Simulation summary

Crystal	Symmetry	Case	Functional	Remark	Result	measured
Ge5 Se5 Sn1 Te1	P3m1, No. 156	-	WC	-	calculated energy gap 0.28 eV	-
niobium(IV) fluoride	I4/mmm, No. 139	+2% axial strain in the [100] direction	optB86b-vdW	-	V/N 13.5 Å³/atom	-
MgBeCd4Se2Te4	C2	+1% uniaxial strain along [010]	DFT-r2SCAN	-	lowest optical-branch frequency at the BZ center (negative for an imaginary mode) 35.35 1/cm; orientationally averaged electronic relative permittivity εr,∞ 6.749; zero-frequency electronic refractive index (directional average) 2.598	-
zinc(II) fluoride	R-3m, No. 166	-	RPA@r2SCAN	doubtful: it includes the strain energy of another functional's geometry	heat of formation -2.47 eV/atom	ZnF2 (P42/mnm): formation enthalpy -764 kJ/mol (298 K, thermochemical tables)
palladium(IV) oxide	R-3m, No. 166	keeping the NiO2 lattice	r2SCAN+D3(BJ)	-	calculated energy gap 1.59 eV	-
Cu1 Mo1 Ti1	P4/nmm, No. 129	-	EAM (force field)	-	lowest optical-branch frequency at the BZ center (negative for an imaginary mode) 107.2 1/cm	-
Cl6 Rb2 S1	Fm-3m, No. 225	-	DFT-PBEsol	-	V/N 26.4 Å³/atom	-
CuAu-ordered GaAlAs2	P-4m2, No. 115	(100) biaxial strain, ε = -2.25%	PET-OMat-S (machine-learned potential)	-	κl,avg (300 K) 35.58 W m⁻¹ K⁻¹; phonon thermal conductivity κph in the plane normal to c at 300 K 36.78 W m⁻¹ K⁻¹; lattice thermal conductivity κL along c at 300 K 33.17 W m⁻¹ K⁻¹; directionally averaged lattice thermal conductivity at 300 K without isotope scattering 36.05 W m⁻¹ K⁻¹	unstrained Al0.5Ga0.5As (alloy, F-43m): thermal conductivity 11 W/(m K) (alloy)
Cu1 Hf1 Mo1 Ti1	P4mm, No. 99	-	DFT-r2SCAN	-	lowest optical-branch frequency at the BZ center (negative for an imaginary mode) 104.2 1/cm	-
GaBNAs	Amm2	-	optB88-vdW	-	effective mass of electrons 0.30 m_0	-
HfPtSi	P-62m	-	DFT-r2SCAN	-	isotropic shear modulus μ (Hill approximation) 85.96 GPa; VRH Young's modulus 225.8 GPa; energy difference ΔE with respect to the Pnma phase 58.27 meV/atom; ν (Hill average) 0.314; vL (polycrystal) 4.781 km/s; transverse sound velocity vt of the polycrystalline aggregate 2.491 km/s	-
YSc2AlN4	Pmmm	-	TASK	-	calculated energy gap 1.08 eV	-